DFT results

* Al<sub>2</sub>GaP<sub>2</sub>Sb [P3m1]: DFT (PBEsol) mean atomic volume 23.1 Å³ per atom
* face-centered cubic palladium, -2% (001) biaxial strain: r2SCAN meta-GGA mean atomic volume 14.8 Å³ per atom; vs measured: unstrained Pd (Fm-3m): volume 14.71 Å³/atom (diffraction)
* La<sub>2</sub>O<sub>2</sub>Te (lanthanum oxytelluride) [I4/mmm], +1.5% (001) biaxial strain: DFT (PBEsol) mean atomic volume 22.0 Å³ per atom; vs measured: unstrained La2O2Te (I4/mmm): volume 22.26 Å³/atom (diffraction)
* cubic silver(I) oxide [Pn-3m]: DFT (PBEsol) mean atomic volume 17.3 Å³ per atom; vs measured: volume 17.50 Å³/atom (diffraction)
* ZrSiC2 [P3m1], -1.5% biaxial strain in the (0001) plane: MACE-MPA-0 (machine-learned potential) mean atomic volume 13.2 Å³ per atom
* white tin (tin), at 4 GPa: DFT (PBE) mean atomic volume 26.4 Å³ per atom; vs measured: Sn (I41/amd) at ambient pressure: volume 27.06 Å³/atom (298 K, diffraction)
* tetragonal calcium disilicide: PET-OMAD-S (machine-learned potential) mean atomic volume 20.0 Å³ per atom; vs measured: CaSi2 (P-3m1): volume 22.25 Å³/atom (diffraction)
* BV2 [P-3m1]: r2SCAN meta-GGA mean atomic volume 11.3 Å³ per atom